Calculated properties

fcc Ti by optB88-vdW => volume 17.0 Å³ per atom [measured: Ti (P63/mmc): volume 17.66 Å³/atom (diffraction)]
GaIn3PSb3 [Pmm2, no. 25] by GGA-PBEsol => volume 30.6 Å³ per atom
Sc2Ga5InN8 [P-42m, no. 111], +2% [001] uniaxial strain by r²SCAN+rVV10 => volume 12.6 Å³ per atom
Co2GeSi [Pmn21, no. 31] by GGA-PBEsol => volume 12.0 Å³ per atom
Ge-IV, P = 2 GPa by GFN1-xTB (tight binding) => volume 21.9 Å³ per atom [measured: Ge (Fd-3m) at ambient pressure: volume 22.63 Å³/atom (diffraction)]
Ti2CS [P63/mmc], at 8 GPa by revTPSS => volume 11.9 Å³ per atom [measured: Ti2CS (P63/mmc) at ambient pressure: volume 12.49 Å³/atom (diffraction)]
VPt2Se4Te2 [P-3m1] by PBE+D3(BJ) => volume 21.6 Å³ per atom
V2As2P [C2/m] by GGA-PBE => volume 15.9 Å³ per atom
SiGeSeS3 [P1, no. 1] by GGA-PBEsol => volume 23.6 Å³ per atom
Li [Im-3m] by MACE-MPA-0 (machine-learned potential) => volume 20.2 Å³ per atom [measured: volume 21.61 Å³/atom (293 K, diffraction)]
Sc2LaBO6 [R32, no. 155] by PET-OMAD-S (machine-learned potential) => volume 12.0 Å³ per atom
rutile GeO2 [P42/mnm, no. 136] by PBE+D3(BJ) => volume 9.7 Å³ per atom [measured: volume 9.21 Å³/atom (diffraction)]
2H-WSSe by r²SCAN+D3(BJ) => volume 19.2 Å³ per atom
PtBa4O6 [R-3c, no. 167] by SevenNet-l3i5 (machine-learned potential) => volume 18.3 Å³ per atom [measured: volume 17.26 Å³/atom (diffraction)]
HgZn2Sn3P6 [P-4m2] by PW91 => volume 24.6 Å³ per atom
D022 Al3Mo, +0.8% [110] uniaxial strain by SevenNet-l3i5 (machine-learned potential) => volume 15.3 Å³ per atom [measured: unstrained Al3Mo (Cm): volume 15.11 Å³/atom (diffraction)]